Crystal & Space group & Case & Functional & Remark & Result & experimental value \\
\hline
Be12Mn & I4/mmm & - & WC & - & density of states within about 0.4 eV of the Fermi level 0.193 states/eV per atom; spin polarisation near the Fermi level -19.28 %; largest spin moment on one atom 1.681 μB & - \\
Li2NbS6Ta & R3 & - & MACE-MPA-0 (machine-learned potential) & - & elastic constant C11 55.74 GPa; elastic constant C12 39.47 GPa; elastic constant C13 25.64 GPa; elastic constant C33 86.54 GPa; elastic constant C44 -21.33 GPa & - \\
C4NbTi3 & Pmmm & ε_biax = +2.4% in the (001) plane, all other strains zero & DFT-PBEsol & - & energy relative to the unstrained cell 22.48 meV/atom; mean in-plane stress, positive in tension 15.08 GPa & - \\
Al3C6Zr4 & P63/mmc & +2% uniaxial strain parallel to [11-20] & DFT-PBEsol & - & density of states within about 0.4 eV of the Fermi level 0.098 states/eV per atom; energy relative to the unstrained cell 5.516 meV/atom; uniaxial stress, positive in tension 7.319 GPa & - \\
spinel O4Sc2Zn & - & - & rigid-ion Morse (force field) & - & bulk modulus 168 GPa & - \\
Ga3SbSe3Te3 & Cm & - & DFT-PBE & doubtful & density of states within about 0.2 eV of the Fermi level 0.057 states/eV per atom & - \\
sodium lanthanum titanate & I-42m & under +4.5% shear between [110] and [001] & DFT-PBEsol & doubtful & hole mass (harmonic mean over directions) 1.919 m_e & - \\
TiMnGa2 & Cmmm & - & DFT-PBEsol & - & formation energy -0.32 eV per atom & - \\
CaH4Sr & Pmn21 & - & PBE+D3(BJ) & - & electron effective mass 0.86 electron masses & - \\
GeO8SiW2 & Pmmm & under +4.5% shear between [001] and [100] & DFT-PBE & - & mean distance to the nearest neighbour 1.891 Å; shortest distance from O to its first shell of neighbours 1.830 Å; longest distance from O to its first shell of neighbours 2.029 Å & - \\
GeO6Si2 & C2 & - & DFT-PBEsol & - & theoretical smallest direct gap 4.906 eV & - \\
LiP2Se6V & C2 & - & rev-vdW-DF2 & - & mean distance from the Li site to its 6 nearest neighbours 2.748 Å & - \\
BrCsF & I4/mmm & +1.5% biaxial strain parallel to (001) & DFT-PBE & doubtful & hole mass (harmonic mean over directions) 3.219 m_e & - \\
AlIn3N4 & C2/m & +2% uniaxial strain parallel to [010] & GFN1-xTB (tight binding) & - & energy relative to the unstrained cell 2.617 meV/atom; uniaxial stress, positive in tension 3.109 GPa & - \\
L12 FePd3 & - & - & DFT-r2SCAN & - & density of states within about 0.2 eV of the Fermi level 0.618 states/eV per atom; mean Fermi velocity 3.874 10⁵ m/s; spin polarisation near the Fermi level -48.46 %; largest spin moment on one atom 3.505 μB & ordered moment 2.86 μB (Cu3Au type, for Fe) \\
Sc4Mn7Al & P-3m1 & -1% uniaxial strain along [11-20] & PET-OMAD-S (machine-learned potential) & - & volume 13.7 Å³ per atom & - \\
CoPd2Au2Cu & Pm & -1% biaxial strain in the (001) plane & DFT-PBE & - & magnetic moment 0.37 μB per atom & - \\
wurtzite boron arsenide & P63mc & - & WC & - & volume 13.6 Å³ per atom & BAs (F-43m): volume 13.63 Å³/atom (diffraction) \\
MgLaYO4 & I4mm & - & DFT-r2SCAN & - & formation energy -3.48 eV per atom & - \\
Cr2Mn4VW & R-3m & +1.5% biaxial strain parallel to (0001) & revPBE & - & density of states within about 0.2 eV of the Fermi level 1.340 states/eV per atom & - \\
SnSeTe & P63mc & - & DFT (LDA) & - & density of states within about 0.2 eV of the Fermi level 0.561 states/eV per atom & - \\
AlB3N2P2 & Imm2 & - & r²SCAN+rVV10 & doubtful: it includes the strain energy of another functional's geometry & formation energy -0.35 eV per atom & - \\
CdTe2Zn & P3m1 & +1% biaxial strain parallel to (0001) & BLYP & without LO-TO splitting & highest zone-center phonon 149 cm⁻¹ & - \\
zinc-blende CdTe & F-43m & -0.5% biaxial strain in the (110) plane & DFT-PBEsol & - & energy relative to the unstrained cell 0.466 meV/atom; mean in-plane stress, positive in tension -0.328 GPa & - \\